Formula	Space group	Theory	Remark	Result	expt.
PrEu2O3	P-3m1, No. 164	r2SCAN	4f moments left out; the magnetic order is undecided	maximum local magnetic moment 6.60 μ_B; net magnetization 1.67 T; spin polarization ratio at the Fermi energy (absolute value) 32 %; ferromagnetic stabilization energy relative to the lowest competing magnetic order 2 meV per magnetic atom	-
wolframite-type NiMoO4	P2/c, No. 13	r2SCAN+U+rVV10	-	maximum local magnetic moment 1.68 μ_B; net magnetization 0.00 T; ferromagnetic stabilization energy relative to the lowest competing magnetic order -11 meV per magnetic atom	NiMoO4 (C2/m): ordered moment = 1.45 μB (for Ni, 1.5 K, neutron powder diffraction)
Mg2Co3Ni9P7	P-6, No. 174	r2SCAN	-	maximum local magnetic moment 1.31 μ_B; net magnetization 0.00 T; spin polarization ratio at the Fermi energy (absolute value) 0.00 %; ferromagnetic stabilization energy relative to the lowest competing magnetic order -48 meV per magnetic atom	-
Gd3InS6	Pnnm, No. 58	r2SCAN	-	maximum local magnetic moment 6.99 μ_B; net magnetization 0.00 T; ferromagnetic stabilization energy relative to the lowest competing magnetic order -2 meV per magnetic atom	-
YAg6F12	R-3, No. 148	r2SCAN	-	maximum local magnetic moment 0.32 μ_B; net magnetization 0.12 T; spin polarization ratio at the Fermi energy (absolute value) 100 %; ferromagnetic stabilization energy relative to the lowest competing magnetic order 5 meV per magnetic atom	-
γ-Fe2SiO4	Fd-3m, No. 227	HSE06	-	maximum local magnetic moment 3.50 μ_B; net magnetization 0.00 T; ferromagnetic stabilization energy relative to the lowest competing magnetic order -6 meV per magnetic atom	Fe2SiO4 (Pnma): ordered moment = 4.4 μB (single crystal, for Fe, single-crystal neutron diffraction)
MgMnIrSn	F-43m, No. 216	r2SCAN	-	maximum local magnetic moment 3.91 μ_B; net magnetization 0.71 T; spin polarization ratio at the Fermi energy (absolute value) 96 %; ferromagnetic stabilization energy relative to the lowest competing magnetic order 37.8 meV per magnetic atom	-
Ba2Y2Sc6Zn2In2O3	I4/mmm	r2SCAN	the magnetic order is undecided	maximum local magnetic moment 0.13 μ_B; net magnetization 0.06 T; spin polarization ratio at the Fermi energy (absolute value) 57 %	-
FeRuP	P-62m	r2SCAN	-	maximum local magnetic moment 2.89 μ_B; net magnetization 0.92 T; spin polarization ratio at the Fermi energy (absolute value) 57 %; ferromagnetic stabilization energy relative to the lowest competing magnetic order 11.9 meV per magnetic atom	-
GdCu16Cd7InSn7Te24S8	Cm, No. 8	r2SCAN+rVV10	the magnetic order is undecided	maximum local magnetic moment 6.96 μ_B; net magnetization 0.05 T; ferromagnetic stabilization energy relative to the lowest competing magnetic order 0.0 meV per magnetic atom	-
Ba2NiPtO6	Fm-3m, No. 225	r2SCAN+U	-	maximum local magnetic moment 1.74 μ_B; net magnetization 0.36 T; spin polarization ratio at the Fermi energy (absolute value) 100 %; ferromagnetic stabilization energy relative to the lowest competing magnetic order 23 meV per magnetic atom	-
KLaCuWO6	P21/m	HSE06	-	maximum local magnetic moment 0.76 μ_B; net magnetization 0.00 T; ferromagnetic stabilization energy relative to the lowest competing magnetic order -5 meV per magnetic atom	-
Ca8GaGe3	Pm-3m, No. 221	PBEsol	the magnetic order is undecided	maximum local magnetic moment 0.22 μ_B; net magnetization 0.03 T; spin polarization ratio at the Fermi energy (absolute value) 84 %	-
Ni3MnO4	I4/mmm, No. 139	r2SCANh	-	maximum local magnetic moment 4.14 μ_B; net magnetization 0.00 T; ferromagnetic stabilization energy relative to the lowest competing magnetic order -96 meV per magnetic atom	-
KNaLa2V2O8	P4mm	SCAN	the magnetic order is undecided	maximum local magnetic moment 0.67 μ_B; net magnetization 0.00 T	-
FeVO4	P-43m	r2SCAN	-	maximum local magnetic moment 3.66 μ_B; net magnetization 0.00 T; ferromagnetic stabilization energy relative to the lowest competing magnetic order -33 meV per magnetic atom	FeVO4 (P-1): ordered moment = 4.51 μB (for Fe, the largest of three sites, along the ellipse's major axis, at 2 K, by neutron diffraction)
AgCr2F7	Pnma, No. 62	r2SCAN	-	maximum local magnetic moment 2.35 μ_B; net magnetization 0.00 T; ferromagnetic stabilization energy relative to the lowest competing magnetic order -9 meV per magnetic atom	-
Mg4Ni3Pt9	Pm-3m, No. 221	BEEF-vdW	the magnetic order is undecided	maximum local magnetic moment 0.69 μ_B; net magnetization 0.15 T; spin polarization ratio at the Fermi energy (absolute value) 31 %	-
La3Th2Ge3	P6_3/mcm, No. 193	r2SCAN	-	maximum local magnetic moment 0.26 μ_B; net magnetization 0.12 T; spin polarization ratio at the Fermi energy (absolute value) 31 %; ferromagnetic stabilization energy relative to the lowest competing magnetic order 23 meV per magnetic atom	-
VMnCoIr5	P4/mmm	r2SCAN	-	maximum local magnetic moment 3.57 μ_B; net magnetization 0.17 T; spin polarization ratio at the Fermi energy (absolute value) 37 %; ferromagnetic stabilization energy relative to the lowest competing magnetic order -79 meV per magnetic atom	-
GdAsO4	P2_1/c, No. 14	r2SCAN	the magnetic order is undecided	maximum local magnetic moment 6.89 μ_B; net magnetization 1.07 T; ferromagnetic stabilization energy relative to the lowest competing magnetic order 0.0 meV per magnetic atom	-
CaIrO3	R-3, No. 148	r2SCAN	the magnetic order is undecided	maximum local magnetic moment 0.45 μ_B; net magnetization 0.00 T; spin polarization ratio at the Fermi energy (absolute value) 0.00 %; ferromagnetic stabilization energy relative to the lowest competing magnetic order -1 meV per magnetic atom	CaIrO3 (Cmcm): saturation moment per atom = 0.008 μB (polycrystal, 5 K, SQUID magnetometry)
Ba7LaTa15TcO48	P3	PBE0	the magnetic order is undecided	maximum local magnetic moment 1.78 μ_B; net magnetization 0.03 T	-
GdCu11(PO4)4	Pm, No. 6	r2SCAN	the magnetic order is undecided	maximum local magnetic moment 6.84 μ_B; net magnetization 0.26 T; ferromagnetic stabilization energy relative to the lowest competing magnetic order -1 meV per magnetic atom	-